Computed values

With HISS, we obtain for AuPtMo2 (Cmmm) (on the lattice of Nb2PtAu) a calculated band gap of 0.0 eV.
Calculations on HfNb4 (R-3m) (on the lattice of TiNb4) with r2SCAN yield a density of states within about 0.2 eV of the Fermi level of 1.288 states/eV per atom.
With HSE06, we obtain for Rb2K2SeS (Pmn21) (-0.5% biaxial strain in the (010) plane) a calculated smallest direct gap of 3.070 eV.
Calculations on Ti2HfSe6 (R-3) with r2SCAN+D3(BJ) yield a volume of 23 Å³ per atom.
With HSE06, we obtain for Fe2SrSiP (I4mm) (on the lattice of CaFe2SiP) (remark: without LO-TO splitting) a highest zone-center phonon frequency of 467 cm⁻¹.
With SevenNet-l3i5 (machine-learned potential), we obtain for Sb2Ga2S5Se (C2) a formation energy of -0.4 eV per atom.
With HISS, we obtain for L12 Pd3V (+2.25% uniaxial strain along [111], other dimensions held) (remark: not the ground state; doubtful; without LO-TO splitting) a highest zone-center phonon frequency of 196 cm⁻¹.
With PBEsol, we obtain for TeSeO6 (R-3) a volume of 11 Å³ per atom.
With r2SCAN+D3(BJ)-ATM, we obtain for Cu4Ti3 (I4/mmm) (+2% biaxial strain in the (001) plane, other dimensions held) a density of states within about 0.2 eV of the Fermi level of 0.406 states/eV per atom, a spin polarisation near the Fermi level of -6.58 % and a largest spin moment on one atom of 0.392 μB. Experimentally, unstrained Cu4Ti3 (I4/mmm) has an ordered moment of 0.17 μB (single crystal, for Ti, 5 K, single-crystal neutron diffraction).
With r2SCAN+rVV10, we obtain for Sn3GeSe4 (Pm) a lattice constant a of 4.574 Å, a lattice constant b of 4.042 Å, a lattice constant c of 11.42 Å, a density of 5.857 g/cm³, a mean distance to the nearest neighbour of 2.678 Å and a β of the conventional cell of 90.15 °.
Calculations on Mg3BN3 (P63/mmc) with AFQMC yield a cohesive energy of 4.590 eV/atom.
Calculations on AuSrBaAs (F-43m) with LDA (remark: without LO-TO splitting) yield a highest zone-center phonon frequency of 124 cm⁻¹.